{"formula": "NiZrP2", "sg": "P4/nmm", "case": "(100) slab, d_slab = 7.2 Å", "xc": "LDA", "electron work function [eV]": 4.82}
{"formula": "MgSn5O6", "sg": "Cm", "xc": "r²SCAN+rVV10", "remark": "doubtful: it includes the strain energy of another functional's geometry", "E_f [eV/atom]": -1.59}
{"formula": "InSe", "sg": "R3m", "case": "two-dimensional crystal, 3 monolayers", "xc": "LDA", "energy of cleavage [J/m2]": 0.18}
{"formula": "HfSn2GeO8", "sg": "Cmm2", "case": "neutral Hf antisite on the Sn site (site 2 of 2), 24 atoms per supercell, pure elements as reference", "xc": "LDA", "remark": "doubtful", "defect formation enthalpy ΔHf [eV]": -5.42}
{"formula": "NiCuAl2", "sg": "P4/mmm", "case": "neutral Ni antisite on the Al site, 32 atoms per supercell, pure elements as reference", "xc": "PW91", "remark": "doubtful: it includes the strain energy of another functional's geometry", "defect formation enthalpy ΔHf [eV]": 0.41}
{"formula": "Sn2GeSe6", "sg": "P-31m", "xc": "SevenNet-0+D3(BJ) (machine-learned potential)", "Hill-averaged shear modulus GH [GPa]": 10.52, "Hill Young's modulus EH [GPa]": 27.28, "stiffness matrix element C11 [GPa]": 85.18, "stiffness matrix element C12 [GPa]": 33.93, "stiffness matrix element C13 [GPa]": 9.32, "stiffness matrix element C33 [GPa]": 12.80}
{"formula": "CuAl3", "sg": "C2/m", "case": "(010) slab, d_slab = 6.9 Å", "xc": "PBEsol", "E_surf [J/m2]": 1.15}
{"formula": "ScCuSi", "case": "(10-10) surface slab, slab thickness of about 11 Å, indexed in the ordered cell, Sc atoms nearest the surface replaced with Cd", "xc": "PBE", "electron work function [eV]": 4.19}
{"formula": "alpha-KHF2", "case": "Cl substitutional on F, 1 of 16 replaced", "xc": "r2SCAN", "lattice constant a [Å]": 5.726, "c-axis length [Å]": 6.816, "⟨dNN⟩ at the dopant site [Å]": 1.665, "relative change in mean atomic volume [%]": 5.372}
{"formula": "ordered Ge0.25Si0.75", "sg": "P3m1", "case": "Mg substitutional on Si (next to 1 Ge and 3 Si), 1 of 27 replaced", "xc": "PBEsol", "remark": "doubtful", "ΔE_sub [eV]": 1.70}
{"formula": "BiSb3Se2Te4", "sg": "Cm", "case": "sheet, 2 layers", "xc": "HSE06", "remark": "doubtful", "electron affinity χ [eV]": 4.44}
{"formula": "MgCuClBr3", "sg": "Cm", "case": "two-dimensional crystal, 1 monolayer", "xc": "PBE+D3(BJ)", "energy of cleavage [J/m2]": 0.22}
{"formula": "Fe4Cu2PtNi", "sg": "Amm2", "xc": "PBEsol", "DOS near EF (about ±0.4 eV) [states/eV per atom]": 0.828, "spin polarization near EF [%]": -41.90, "largest atomic spin magnetic moment [μB]": 2.603, "E_mix (ref. Fe6PtNi and Cu6PtNi, both P-6m2) [meV atom⁻¹]": 4.691}
{"formula": "Cs3KNa4Se4", "sg": "P-43m", "xc": "RPBE", "calculated band gap [eV]": 1.76}
{"formula": "diamond cubic Sn", "xc": "r2SCAN", "volume [Å3/atom]": 35.4, "experiment": "volume 34.19 Å³/atom (diffraction)"}
{"formula": "Mg2SnSiO6", "sg": "R3", "xc": "RPBE", "electron effective mass m* [m_0]": 0.39}
{"formula": "ordered Cd0.5Zn0.5O", "sg": "R3m", "case": "neutral O self-interstitial, 28 atoms per supercell, pure elements as reference", "xc": "SevenNet-0+D3(BJ) (machine-learned potential)", "defect formation enthalpy ΔHf [eV]": 1.05}
{"formula": "ordered Mg0.5Zn0.5O", "sg": "Pmn2_1", "case": "(100) slab, d_slab = 9.8 Å", "xc": "HSE06@PBE", "IP [eV]": 7.23}
{"formula": "Sr", "sg": "Fm-3m", "xc": "PBE", "volume [Å3/atom]": 54.7, "experiment": "volume 56.32 Å³/atom (diffraction)"}
{"formula": "PbTe", "sg": "Fm-3m", "case": "(110) slab, d_slab = 18.1 Å", "xc": "LDA", "electron affinity χ [eV]": 4.31, "experiment": "PbTe (Fm-3m): electron affinity 4.6 eV (photoemission)"}
{"formula": "ordered Ga0.5Al0.5Sb", "sg": "P3m1", "case": "neutral Sb antisite on the Ga site, 36-atom host supercell", "xc": "HSE06", "remark": "doubtful", "net μ_spin per cell [μB]": 0.000}
{"formula": "NaLi5CdCl8", "sg": "Immm", "xc": "PBE", "incompressibility [GPa]": 26}
{"formula": "beta-BaZn2P2", "case": "(101) slab, d_slab = 3.8 Å", "xc": "optB88-vdW", "remark": "doubtful: it includes the strain energy of another functional's geometry", "E_surf [J/m2]": 0.77}
{"formula": "Cd2PI", "sg": "R3m", "case": "(11-20) slab, d_slab = 6.5 Å", "xc": "PBE", "calculated minimum direct energy gap [eV]": 1.646}